Computed values

Crystal & Space group & Case & Theory & Remark & Result & experiment \\
\hline
Sr$_4$Cu$_2$Al$_3$(110) surface & #12 & 7.8 Å film & HSEsol & doubtful: it includes the strain energy of another functional's geometry & surface energy per unit area 0.67 J/m² & - \\
Lu$_2$Si$_2$O$_7$ & #92 & neutral Si monovacancy, 44-atom cell & MS1 & doubtful: the cell isn't fully relaxed & calculated largest energy gap near the Fermi level 3.086 eV; calculated ε(lowest unoccupied) − ε(highest occupied) 1.924 eV & undoped Lu2Si2O7 (C2/m): optical gap 7.15 eV (10 K, exciton peak in synchrotron VUV luminescence excitation) \\
Rb$_2$TeCl$_2$Br$_4$ & #87 & Sb incorporated on the Te sublattice, 1 in 4 & DFT-r2SCAN & - & ΔE$_{sub}$ -0.68 eV & - \\
PbSn2S2Se & Cmc21 & (110) surface, 11.3 Å film & PET-MAD-S 1.6 (machine-learned potential) & doubtful: the cell's symmetry or starting geometry may have kept it from a lower structure & surface energy per unit area 0.09 J/m² & - \\
TiCoPtAl & #119 & neutral Pt monovacancy, 32-atom cell & DFT-PBEsol & - & density of electronic states g(E) within roughly 0.4 eV on either side of the Fermi level 0.490 states/eV per atom & - \\
Cs$_2$CaCl$_2$I$_2$ & #139 & - & DFT (LDA) & - & direction-averaged hole mass m$_h$ (harmonic mean) 1.170 m_0 & - \\
Hf3TiSe4Te4 & P3m1 & Bi substituting for Se (site 3 of 4), 1 in 12 & rVV10 & - & ΔE$_{sub}$ 2.62 eV & - \\
V$_3$Mo(010) surface & #63 & 12.6 Å film & EV93 & - & workfunction 4.18 eV & - \\
MgBeSi$_2$As$_4$ & #82 & In incorporated on the Si sublattice (site 2 of 2), 1 in 10 & DFT-r2SCAN & - & ΔE$_{sub}$ 0.29 eV & - \\
Ca$_2$Ir$_2$In & - & film, in (100) orientation,, about 10 Å thick (on the ordered crystal's own axes), with Ba for the outermost Ca & GAM & - & workfunction 2.28 eV & - \\
Nb3WCN3 & P3m1, trigonal & - & vdW-DF & doubtful: it includes the strain energy of another functional's geometry & enthalpy of formation -1.00 eV/atom & - \\
WAl$_{12}$ & #204 & Ti incorporated on the Al sublattice, 4.17% Ti & DFT-HSE06 & - & density of electronic states g(E) within roughly 0.4 eV on either side of the Fermi level 0.303 states/eV per atom & - \\